Calculated properties

monoclinic nickel(II) metaborate (space group C2/c, #15) was studied in r2SCAN+rVV10, where its mass density equals 4.52 g/cm³, its energy relative to the most stable decomposition products equals -12 meV atom⁻¹ and its cohesive energy Ec equals 6.35 eV per atom. Within r2SCAN meta-GGA, rhombohedral Ca(BF₄)Br (space group R3m, #160) is found to have an enthalpy of formation of -3.19 eV per atom. KBeSb (space group P63/mmc) was studied in r2SCAN meta-GGA, where its mass density equals 3.39 g/cm³, its energy relative to the most stable decomposition products equals 23 meV atom⁻¹ and its cohesive energy Ec equals 2.76 eV per atom. rhombohedral K₂LiNi₃O₈ (space group R3̄m, #166) was studied in r2SCAN+U, where its enthalpy of formation equals -1.12 eV per atom. rhombohedral Ge₂Te₃ (space group R3, #146) was studied in r2SCAN+rVV10, where its magnetic moment per atom equals 0.00 μB/atom. Sr4Co3RhO12 (space group P1) was studied in r2SCAN+U, where its mass density equals 5.72 g/cm³ and its energy relative to the most stable decomposition products equals 13 meV atom⁻¹. trigonal U₃As₂N₃ (space group P3m1, #156) was studied in r2SCAN meta-GGA (remark: the crystal is unstable), where its energy liberated by reaction with solid H2O equals 1.33 eV per molecule. orthorhombic Gd₂MoO₆ (space group Ccce, #68) was studied in r2SCAN+rVV10, where its calculated Eg^dir equals 2.77 eV. In experiments on Gd2MoO6 (C2/c), the band gap is 3.28 eV (powder, absorption edge from reflection spectrum). Within r2SCAN meta-GGA, rhombohedral Pb₂PdTeO₆ (space group R3̄, #148) is found to have a maximum on-site magnetic moment of 1.25 Bohr magnetons, a μ_0M_s of 0.00 T and a FM stabilisation energy against the most favourable competing order of -42 meV per magnetic atom. Within HSE06+D3, hexagonal Li₄NbSe₂Br₃ (space group P6̄m2, #187) is found to have an enthalpy of formation of -1.54 eV per atom. triclinic MgMn₄O₈ (space group P1̄, #2) was studied in r2SCAN+U, where its atomic volume equals 11.1 A^3/atom. Within HSE06 hybrid DFT, orthorhombic manganese sulphate (space group Pmn2₁, #31) is found to have an electronic band gap at the HSE06 level of 6.11 eV.